DFT results

- ScNbO4 (space group Cmc21): MACE-MPA-0 (machine-learned potential) V/N 13.2 Å3/atom
- Pb6S5Se (space group C2/m), (100) face, 12.6 Å film: PBEsol avg. NN distance rNN 2.763 angstrom, z_max − z_min of the slab's atomic positions 10.55 angstrom, shortest interatomic distance d_min 2.728 angstrom
- K4Na4O2ICl3 (space group Amm2): r2SCAN me* 0.43 m₀
- Ni (space group Fm-3m), (311) face, 9.5 Å film: PBE electron work function 4.67 eV; vs expt.: Ni (Fm-3m): work function = 5.35 eV
- Nb6BiSb (space group Pm-3), Bi_Nb^×, 32-atom cell: PBE near-Fermi-level density of states (DOS, window half-width ≈ 0.4 eV) 0.618 states/eV per atom
- AgGaO2 (space group I-42d), (110) face, 3.6 Å film: PBEsol E_vac − E_VBM 6.28 eV
- GaAl2 (space group C2/m), (100) face, 7.0 Å film: PBEsol electron work function 3.93 eV
- Ti3NbCN3 (space group R3m): PET-OMat-S (machine-learned potential) enthalpy of formation -1.42 eV/atom
- Na2BaMgPNO8 (space group P3): PBE vt (polycrystal) 3.234 km/s, Debye temperature ΘD from the average sound velocity 465.1 K
- fcc Co, (111) face, 12.0 Å film: PBEsol near-Fermi-level density of states (DOS, window half-width ≈ 0.2 eV) 0.912 states/eV per atom, spin polarization P close to the Fermi level -67.08 %, highest spin moment of any atom 1.793 μ_B
- Li3BS3 (space group Pnma): PBEsol length of lattice vector a 8.128 angstrom, unit-cell parameter b 9.981 angstrom, c lattice constant 6.138 angstrom; vs expt.: a = 8.15, b = 10.07, c = 6.159 Å (293 K, diffraction, on the paper's own axes)
- HfWO4 (space group Pmn21), (100) surface, 9.1 Å film: r2SCAN (remark: doubtful: it includes the strain energy of another functional's geometry) surface formation energy 1.13 J m-2